CoNiCu₂ (P4mm) by MACE-MPA-0 (machine-learned potential) -> volume 11.5 Å³ per atom
Al₃As₂Sb (P3m1) by PBE -> density 3.796 g/cm³, mean distance to the nearest neighbour 2.516 Å, lattice constant a 4.171 Å, lattice constant c 10.24 Å, mean distance from the Al site to its 4 nearest neighbours 2.558 Å
ZrSnS₄ (P2/m) by PBE+D3(BJ) (remark: doubtful) -> shear modulus (Hill average) 20.63 GPa, Young's modulus (Hill average) 51.73 GPa, Poisson's ratio (Hill average) 0.254
LaSrAlTiO₆ (F4̄3m) by SevenNet-0 (machine-learned potential) -> bulk modulus 178 GPa
orthorhombic PtSi, +3% (100) biaxial strain by PET-OMat-S (machine-learned potential) -> volume 15.7 Å³ per atom [measured: unstrained PtSi (Pnma): volume = 14.79 Å³/atom (diffraction)]
W₂MoO₉ (P3̄m1), biaxially strained by +3% in the (0001) plane, cell otherwise fixed by HSE06@PBE -> calculated smallest direct gap 2.013 eV
SnSi₂O₆ (C222) by MACE-MPA-0 (machine-learned potential) -> volume 16.5 Å³ per atom
ZrHg₃ (Pm3̄m) by PBEsol -> calculated band gap 0.00 eV [measured: band gap = 0 eV (a metal, no gap)]
CrNbSe4 (Cmmm), on the lattice of CrNbS4 by PBEsol -> net moment 0.32 μB per atom
KSrNbTaO6 (F-43m), on the lattice of KSrNbBiO6 by r2SCAN -> density of states within about 0.2 eV of the Fermi level 0.212 states/eV per atom
WC (Fm-3m) by LDA -> bulk modulus 409 GPa [measured: WC (P-6m2): bulk modulus = 383 GPa (ceramic, hot-pressed, 2.8 wt% W2C, about 1% porosity)]
AgNi₂Al (F4̄3m) by PBEsol -> density of states within about 0.2 eV of the Fermi level 0.570 states/eV per atom, mean Fermi velocity 5.658 10⁵ m/s
Hf₂Si₂CGe₃ (Amm2) by PET-OMat-S (machine-learned potential) -> lowest optical phonon at the zone centre (negative if imaginary) -71.27 cm⁻¹
Sn4Se3S (Pm-3m) by CHGNet 0.3.0 (machine-learned potential) -> volume 27.1 Å³ per atom
InGaAl₂P₄ (Pm) by HSE06@PBE -> calculated smallest direct gap 2.104 eV
ZrAl (P4/mmm), uniaxial [001] strain of -0.8% by r2SCAN -> calculated band gap 0.00 eV [measured: unstrained ZrAl (Cmcm): band gap = 0 eV (metallic, no gap)]
WGeSi (I4mm) by PET-MAD-S 1.6 (machine-learned potential) -> lowest optical phonon at the zone centre (negative if imaginary) 188.4 cm⁻¹
ordered CdS₀.₂₅Se₀.₇₅ (Cm), uniaxial [010] strain of +1% by RPBE -> calculated band gap 0.81 eV
ordered Ti₀.₅Hf₀.₅Se₂ (Imma) by PBEsol -> calculated band gap 0.00 eV
CdZnMo₂O₈ (P2), +1.6% (100) biaxial strain by PBE0@PBE -> calculated band gap 4.70 eV
GeSiO4 (P21), -0.75% biaxial strain in the (001) plane by B3LYP -> calculated smallest direct gap 6.090 eV
TiAs (Fm3̄m) by PBEsol -> elastic constant C44 41.26 GPa, Poisson's ratio (Hill average) 0.275, longitudinal speed of sound in a polycrystal 6.017 km/s, transverse speed of sound in a polycrystal 3.352 km/s, elastic Debye temperature 433.5 K
rutile TiO2 (P42/mnm), +2% uniaxial strain along [001] by HSE06 -> calculated band gap 3.36 eV [measured: unstrained TiO2 (rutile, P42/mnm): band gap = 3.0 eV (direct)]
ordered GaP₀.₂₅As₀.₇₅ (Cm) by LDA -> mean electron mass 0.05 electron masses [measured: GaP0.25As0.75 (alloy, F-43m): electron mass = 0.15 m_e (5.7e+18 carriers per cm³, 300 K, n-type, reflectivity and Faraday rotation)]
Ga₂SeTe₂ (R3̄m) by PBE+D3(BJ) -> energy of formation -0.23 eV per atom
Ta₃WVC₅ (Imm2), +2% (001) biaxial strain by MACE-MPA-0 (machine-learned potential) -> volume 10.9 Å³ per atom
perovskite CsCdF₃, +1% (111) biaxial strain by LDA -> energy relative to the unstrained cell 1.073 meV/atom, mean in-plane stress, positive in tension 0.986 GPa
W₂Mo₂Se₃STe₄, two-dimensional crystal, in-plane strain: +0.5%, biaxial by PBE (remark: doubtful) -> ionization potential 5.51 eV
InGaSSe (P6̄m2), uniaxial [11̄00] strain of -3% by PBE+D3(BJ) -> lowest optical phonon at the zone centre (negative if imaginary) 17.60 cm⁻¹
R8 Ge by r2SCAN (remark: doubtful: it includes the strain energy of another functional's geometry) -> energy relative to the lonsdaleite structure 154.2 meV/atom
Hg3Sb2P4 (P-43m) by r2SCAN -> volume 26.7 Å³ per atom
GeBiGaTe4, sheet by rev-vdW-DF2 -> energy of formation -0.11 eV per atom